According to r2SCAN meta-GGA, EuAl<sub>2</sub>Sb<sub>2</sub>O<sub>7</sub> (space group R32) has a calculated E<sub>g</sub> of 0.1 eV.

According to HSE06 hybrid DFT, RuSbS (space group P21/c) has a calculated E<sub>g</sub> of 1.5 eV.

At the r2SCANh level, LiLuW2O8 (space group P2/c) shows a calculated E<sub>g</sub> of 4.9 eV.

According to HSE06 hybrid DFT, CsTaN<sub>2</sub> (space group I-42d) has a calculated E<sub>g</sub> of 3.2 eV. Experimentally, CsTaN2 (Fd-3m) has a band gap of 2.2 eV (powder, diffuse reflectance).

At the r2SCAN+U level, Mn<sub>2</sub>Fe<sub>5</sub>O<sub>12</sub> (space group R3) shows a calculated E<sub>g</sub> of 0.0 eV.

According to HSE06 hybrid DFT, Cs<sub>2</sub>LuInBr<sub>6</sub> (space group P2<sub>1</sub>/c) has a calculated E<sub>g</sub> of 3.8 eV.

According to HSE06 hybrid DFT, CsY2F7 (space group Cmmm) has a calculated E<sub>g</sub> of 8.8 eV.

According to HSE06 hybrid DFT, ZnPt(CN)<sub>4</sub> (space group P4<sub>2</sub>/mcm) has a calculated E<sub>g</sub> of 5.5 eV.

According to HSE06 hybrid DFT, Sr2YNbO6 (space group I4mm) has a calculated E<sub>g</sub> of 4.5 eV. Measurements on Sr2YNbO6 (P21/c) find a band gap of 3.9 eV (powder, diffuse reflectance).

At the HSEsol level, CsMgAuSe<sub>2</sub> (space group Cmme) shows a calculated E<sub>g</sub> of 2.9 eV.

At the r2SCAN+U level, NiTcO<sub>3</sub> (space group P-1) shows a calculated E<sub>g</sub> of 1.4 eV.

At the HSE06 hybrid DFT level, Ba2BiNbO6 (space group R-3) shows a calculated E<sub>g</sub> of 3.1 eV. Experimentally, Ba2BiNbO6 (double perovskite, R-3) has a band gap of 2.8 eV (film, 300 K, UV-vis-NIR absorption).

At the r2SCAN+U level, Rb<sub>2</sub>NaMnCl<sub>6</sub> (space group I4/m) shows a calculated E<sub>g</sub> of 0.6 eV.

According to HSEsol, K<sub>2</sub>AgAs (space group Cmcm) has a calculated E<sub>g</sub> of 1.7 eV.

At the HSE06 hybrid DFT level, Na5Cu3Au2O10 (space group C2/m) shows a calculated E<sub>g</sub> of 2.2 eV.

According to HSE06 hybrid DFT, BaTiS<sub>3</sub> (space group P6<sub>3</sub>/mmc) has a calculated E<sub>g</sub> of 0.3 eV. When BaTiS3 (hexagonal room-temperature phase, P63cm) is measured, the band gap is 0.3 eV (300 K, scanning tunnelling spectroscopy).

According to r2SCAN meta-GGA, ScMnFe4Si4 (space group Pmc21) has a calculated E<sub>g</sub> of 0.1 eV.

At the HSE06 hybrid DFT level, FeAl<sub>3</sub>O<sub>6</sub> (space group R3) shows a calculated E<sub>g</sub> of 3.9 eV.

At the HSE06 hybrid DFT level, CsAu<sub>3</sub>Se<sub>2</sub> (space group P-3m1) shows a calculated E<sub>g</sub> of 3.0 eV.

According to HSE06 hybrid DFT, Li<sub>5</sub>TiN<sub>3</sub> (space group Imm2) has a calculated E<sub>g</sub> of 3.8 eV.

According to r2SCAN meta-GGA, Li<sub>3</sub>PS<sub>4</sub> (space group P-43m) has a calculated E<sub>g</sub> of 1.8 eV.

At the r2SCAN+rVV10 level, KNa2BiF6 (space group R3) shows a calculated E<sub>g</sub> of 5.4 eV.

According to HSE06 hybrid DFT, CrO<sub>3</sub> (space group Cm) has a calculated E<sub>g</sub> of 2.2 eV. Experimentally, CrO3 (Ama2) has an optical gap of 2.0 eV (crystalline).

According to HSE06 hybrid DFT, NaCuO2 (space group Cmcm) has a calculated E<sub>g</sub> of 2.5 eV.